## Bi$_{4}$Se$_{3}$Te$_{3}$ [P2/m], freestanding sheet, 2 layers thick
PBE+D3(BJ) results
electron affinity: 4.70 eV

## NaLiCdSiO$_{4}$ [Pmm2]
DFT (PBE) results
remark: doubtful: it includes the strain energy of another functional's geometry
formation energy: -1.71 eV/atom

## NiAs-type IrSn [P6$_{3}$/mmc], (11-20) facet, 6.1 Å thick film
DFT (PBEsol) results
work function: 4.78 eV

## α-Ta2C [P-3m1]
DFT (PBE) results
volume: 14.0 Å³/atom
experiment: volume = 13.77 Å³/atom (293 K, diffraction)

## AgZn [R-3m]
DFT (PBEsol) results
density of states within about 0.4 eV of the Fermi level: 0.275 states/eV per atom

## α′-CoFe, (110) facet, 4.0 Å thick film
DFT (PBEsol) results
work function: 4.86 eV

## intermetallic IrSn$_{4}$ [Ccce]
PET-OMAD-S (machine-learned potential) results
formation energy: -0.24 eV/atom

## Rh$_{2}$Co$_{2}$NiPtAl$_{6}$ [Imm2]
DFT (PBEsol) results
magnetic moment: 0.12 μB/atom

## aluminum scandium nitride (AlSc$_{4}$N$_{5}$) [R-3m], neutral vacancy on the Al sublattice, 40-atom supercell, elemental reference states
r²SCAN+rVV10 results
remark: doubtful: it includes the strain energy of another functional's geometry
formation energy: 8.57 eV

## Pd$_{4}$Si$_{3}$Ge [R3]
DFT (PBE) results
formation energy: -0.36 eV/atom

## Al$_{3}$BN$_{4}$ [Cm]
DFT (PBEsol) results
mean distance from B to its 4 nearest neighbours: 1.690 Å
mean distance from Al to its 4 nearest neighbours: 1.870 Å

## Cd$_{3}$S$_{2}$Se [Imm2], (010) facet, 6.3 Å thick film
DFT (r2SCAN) results
surface energy: 0.48 J/m2

## Si3C2Ge [I-4m2]
PET-MAD-S 1.6 (machine-learned potential) results
lowest optical phonon at the zone centre (negative if imaginary): 163.1 cm⁻¹

## NaCl-type tin antimonide, neutral H interstitial, 32-atom simulation cell, Sb-rich chemical potentials
DFT (LDA) results
remark: doubtful: it includes the strain energy of another functional's geometry
formation energy: 0.52 eV

## CuO [P42/mmc]
DFT (r2SCAN) results
lattice constant a: 2.900 Å
lattice constant c: 5.132 Å

## zirconium titanium silicide (ZrTiSi$_{2}$) [Pmc2$_{1}$]
DFT (r2SCAN) results
lattice constant a: 3.717 Å
lattice constant b: 5.170 Å
lattice constant c: 6.795 Å

## Sc$_{2}$TiSiO$_{7}$ [Cm], (010) facet, 8.7 Å thick film
HSE03 results
ionization potential: 7.30 eV

## SnSiO$_{4}$ [C222$_{1}$], substitutional In impurity at the Si site, 1 out of 4
hybrid DFT (HSE06) results
calculated widest gap near the Fermi level: 3.390 eV
calculated gap between filled and empty levels: 0.380 eV
net spin moment of the cell: 1 μB
largest spin moment on one atom: 0.342 μB

## cerium hafnium oxide (Ce$_{3}$HfO$_{8}$) [Pm-3m]
DFT (PBEsol) results
static dielectric constant: 34.9

## WC-type molybdenum mononitride, (11-20) facet, 7.2 Å thick film
DFT (PBE) results
surface energy: 1.89 J/m2

## BiSbSeTe2 [R3m], sheet, 1 layer
PBEsol+D3(BJ) results
remark: doubtful
electron affinity: 4.61 eV

## Al2InGaO6 [R3]
DFT (PBEsol) results
mean electronic relative permittivity: 3.995
long-wavelength refractive index (mean over directions): 1.999
birefringence (extraordinary less ordinary index): -0.048

## LiAl (lithium aluminide) [I4$_{1}$/amd], neutral Al-on-Li antisite, -0.75% biaxial (001) strain, 32-atom supercell, Al-rich conditions
DFT (r2SCAN) results
remark: doubtful: it includes the strain energy of another functional's geometry
formation energy: 0.87 eV

## GaN (gallium nitride), substitutional O impurity at the N site, 1 out of 18
PBE+D3(BJ) results
calculated widest gap near the Fermi level: 1.783 eV
calculated gap between filled and empty levels: 0.000 eV
experiment: undoped GaN (P63mc): band gap = 3.5 eV (bulk)

## SnGeO$_{4}$ [Cmmm], substitutional N impurity at the O site (next to 2 Ge and 1 Sn), 1 out of 16
DFT (PBEsol) results
lattice constant a: 6.473 Å
lattice constant b: 6.590 Å
lattice constant c: 3.066 Å
mean distance from the doped site to its 3 nearest neighbours: 2.019 Å
change in volume per atom: 0.968 %

## α-germanium selenide [Pnma], freestanding sheet, 4 layers thick
DFT (LDA) results
electron affinity: 4.06 eV
experiment: GeSe (Pnma): electron affinity = 4.27 eV (ionisation energy less the band gap)

## VOCl (vanadium(III) oxychloride) [Pmmn]
PBE+D3(BJ) results
density of states within about 0.2 eV of the Fermi level: 0.742 states/eV per atom
spin polarisation near the Fermi level: 100 %
largest spin moment on one atom: 1.492 μB
experiment: ordered moment = 1.3 μB (for V, roughly, at 2 K, by neutron diffraction, on a powder)

## ZnTa2O6 [C2], (001) surface, 17.5 Å film
HSE06@PBE results
ionization potential: 7.35 eV

## sodium indium telluride (NaInTe$_{2}$) [I4/mcm]
DFT (PBEsol) results
calculated smallest direct gap: 0.701 eV

## SnSi$_{2}$Ge$_{3}$ [P3m1]
DFT (PBEsol) results
formation energy: 0.07 eV/atom

## Ge$_{3}$C [P6$_{3}$mc], (10-10) facet, 15.6 Å thick film
DFT (PBEsol) results
mean distance to the nearest neighbour: 2.113 Å
distance between the film's outermost nuclei: 14.10 Å
shortest distance between two atoms: 1.857 Å

## Li3PSeS3 [Cm], Cl substituting for Se, 1 in 8
DFT (LDA) results
lattice constant a: 7.911 Å
lattice constant b: 7.778 Å
lattice constant c: 6.266 Å
mean distance from the doped site to its 4 nearest neighbours: 2.409 Å
change in volume per atom: 0.183 %